We ran DFT (PBEsol) on ordered In0.75Ga0.25N (#6) (+1% biaxial strain in the (010) plane) and found that its ΔE vs. the undeformed cell is 2.082 meV per atom and its avg. in-plane stress (+ = tension) is 2.490 GPa.
When InCdS2Cl (#10) is calculated with WC, the atomic volume is 24 Å³/atom.
We ran DFT (PBEsol) on Pd4Co2Fe (#166) and found that its atomic volume is 13 Å³/atom.
We ran WC on Fe3Mn2Ni (P4/mmm) and found that its atomic volume is 11 Å³/atom.
When In2GeSiO7 (#8) (+1% biaxial strain in the (001) plane) is calculated with SevenNet-0 (machine-learned potential), the atomic volume is 13 Å³/atom.
When InTaScC (#156) (P3m1 order with 33% unlike pairs) is calculated with DFT (PBE), the D(E) averaged from about 0.4 eV below to about 0.4 eV above E_F is 0.341 states/eV per atom.
We ran PBE0@PBE on GaAlO3 (Cm) (+3% biaxial strain in the (100) plane, other dimensions held) and found that its calculated band gap E_g is 5.2 eV. In the lab, GaAlO3 (alloy, R-3c) shows a band gap of 6.45 eV (film, XPS energy-loss onset).
We ran DFT (PBE) on MgCu2TiO4 (C2/m) (+1% biaxial strain in the (100) plane) and found that its atomic volume is 12 Å³/atom.